[DFT-r2SCAN] MoRe3S4Te4 [R3m], Bi substituting for Te (next to 3 Re), 1 in 8 (remark: doubtful: the average over energy may be far from the value at the Fermi level itself, and can even change the other way): density of states within about 0.4 eV of the Fermi level = 0.278 states/eV per atom
[MACE-MPA-0+D3(BJ) (machine-learned potential)] cubic Na2S [Fm-3m]: formation energy = -1.19 eV per atom [measured: formation enthalpy -389.1 kJ/mol (298 K)]
[DFT-PBE] Y2TaNbO8 [C2], Hf substituting for Y (site 1 of 2), 1 in 4: lattice constant a = 6.975 Å, lattice constant b = 10.91 Å, lattice constant c = 5.095 Å, mean distance from the doped site to its 8 nearest neighbours = 2.237 Å, change in volume per atom = -3.183 %
[HSE06@PBE] beta-GaAlO3 [C2/m], (100)-oriented surface, 6.0 Å thick: calculated band gap = 4.80 eV [measured: GaAlO3 (alloy, R-3c): band gap 6.45 eV (film, XPS energy-loss onset)]